First-principles data

When bulk MgB2 (P6/mmm) is measured, the band gap is 0 eV (a metal, no gap). When the (10-11) surface of AlB2-type MgB2 (P6/mmm) (10.6 Å film) is calculated with r2SCAN+rVV10, the theoretical energy gap is 0.00 eV.
When bulk Co2B (I4/mcm) is measured, the band gap is 0 eV (a metal, no gap). We ran HSE06 on the (100) surface of Co2B (I4/mcm) (9.8 Å film) and found that its theoretical energy gap is 0.00 eV.
We ran optB88-vdW on a (001) film of La2SnO (about 9 Å thick (on the ordered crystal's own axes)) and found that its theoretical energy gap is 0.00 eV.
As measured, Mg0.5Zn0.5O (alloy) has a band gap of 4.5 eV (film). We ran HSE06 on ordered Mg0.5Zn0.5O (P4/nmm) and found that its theoretical energy gap is 3.86 eV.
We ran sX-LDA on a Sr3As2(010) slab (Immm) (6.0 Å film) and found that its theoretical energy gap is 0.69 eV.
When Nb2B3 (Cmcm) is calculated with HSE12s, the theoretical energy gap is 0.00 eV.
Experimentally, Ag3PS4 (Pmn21) has an optical gap of 2.43 eV (at room temperature, by diffuse reflectance). When Ag3PS4 (Pmn21) is calculated with M06-SX, the theoretical energy gap is 2.51 eV.
When ZrI2Cl (Amm2) is calculated with HSE06+D3, the theoretical energy gap is 1.06 eV.
Measurements on bulk PbSe0.5Te0.5 (alloy, Fm-3m) find a band gap of 0.3 eV (300 K, optical gap). We ran HSE06 on the (100) surface of Pb2SeTe (P4/nmm) (8.9 Å film) and found that its theoretical energy gap is 1.35 eV.
We ran r2SCANh on AlB2AsPSb (Cm) and found that its theoretical energy gap is 1.05 eV.
We ran r²SCAN on an ordered Cd0.8Hg0.2O(001) slab (I4/m) (4.7 Å film) and found that its theoretical energy gap is 0.00 eV.
We ran LDA on the (10-10) surface of In2S (P31m) (11.4 Å film) (remark: doubtful: the gap is so narrow that the bands may be crossed or inverted) and found that its theoretical energy gap is 0.14 eV.
When a FrPbCO3F(11-20) slab (P-6m2) (10.8 Å film) is calculated with HSE06 (remark: doubtful: the cells may differ in a second way, such as a distortion that only some of them made, so their differences needn't come from the stated change), the theoretical energy gap is 4.67 eV.
We ran HSE06+D3(BJ) on ordered GaSe0.5S0.5 (Cm) and found that its theoretical energy gap is 1.90 eV.
We ran v2-sregTM on a (10-10) thin film of Mg6La2Ge3 (about 7 Å thick (on the ordered crystal's own axes), with Sn for the outermost Ge) and found that its theoretical energy gap is 0.00 eV.
We ran LDA on PbCdSn2Se4 (Pmmm) and found that its theoretical energy gap is 0.00 eV.
We ran HSE06 on a (10-10) thin film of Mg3RhCu2In3 (about 13 Å thick (on the ordered crystal's own axes), with Ga for the outermost In) and found that its theoretical energy gap is 0.00 eV.
When MnSnNi6 (Fm-3m) is calculated with PBEsol+SOC, the theoretical energy gap is 0.00 eV.
When an YRe4Si2(001) slab (P42/mnm) (8.2 Å film) is calculated with HSE12s, the theoretical energy gap is 0.00 eV.
We ran HISS on a Co2AuCuSn4(10-10) slab (P-3m1) (10.5 Å film) and found that its theoretical energy gap is 0.00 eV.
We ran r²SCAN on the (11-20) surface of VSn2 (P6422) (11.3 Å film) and found that its theoretical energy gap is 0.00 eV.
We ran vdW-DF3-opt2 on NaICl2 (P63/mmc) and found that its theoretical energy gap is 1.39 eV.
We ran HISS on an Au8CuGe2(010) slab (C2/m) (5.3 Å film) and found that its theoretical energy gap is 0.00 eV.
We ran HSE06 on In5N2As2Sb (Cm) and found that its theoretical energy gap is 0.00 eV.
When a Rh2AgZn3(010) slab (Cmmm) (6.3 Å film) is calculated with HSE06, the theoretical energy gap is 0.00 eV.
When an ordered Cd0.8Hg0.2Se(100) slab (I-4m2) (8.6 Å film) is calculated with r²SCAN, the theoretical energy gap is 1.47 eV.
We ran optB88-vdW on a Hf2TiRh3(110) slab (P4/mmm) (8.7 Å film) and found that its theoretical energy gap is 0.00 eV.
We ran r²SCAN on Pd6ZnIn5 (C2/m) and found that its theoretical energy gap is 0.00 eV.
We ran HSE06 on a CaMgP(100) slab (I4/mmm) (6.1 Å film) and found that its theoretical energy gap is 0.00 eV.
When a 2D form of TlCl2Br (Cm) (2 layers) is calculated with HISS+SOC, the theoretical energy gap is 3.26 eV.
When CsHF2 (C2/m) is calculated with WC, the theoretical energy gap is 6.39 eV.
When a 2D form of AgInP2Se6 (P-31c) (2 layers) is calculated with GW (G₀W₀@r2SCAN), the theoretical energy gap is 2.10 eV.